At the MACE-MPA-0 (machine-learned potential) level, Ga3AlSbN3 (space group Pm) (remark: without LO-TO splitting) shows a highest zone-center phonon frequency of 618 cm⁻¹.
At the rev-vdW-DF2 level, Ba2AsPS6 (space group R3) (remark: without LO-TO splitting) shows a highest zone-center phonon frequency of 585 cm⁻¹.
At the DFT (r2SCAN) level, tetragonal Li<sub>3</sub>PO<sub>4</sub> (space group I-42m) (remark: without LO-TO splitting) shows a highest zone-center phonon frequency of 1010 cm⁻¹. As measured, Li3PO4 (Pnma) has a highest zone-centre phonon of 1153 cm⁻¹ (powder, infrared absorption).
At the HSE06+D3(BJ) level, Sr2SnI6 (space group C2/m) (remark: without LO-TO splitting) shows a highest zone-center phonon frequency of 151 cm⁻¹.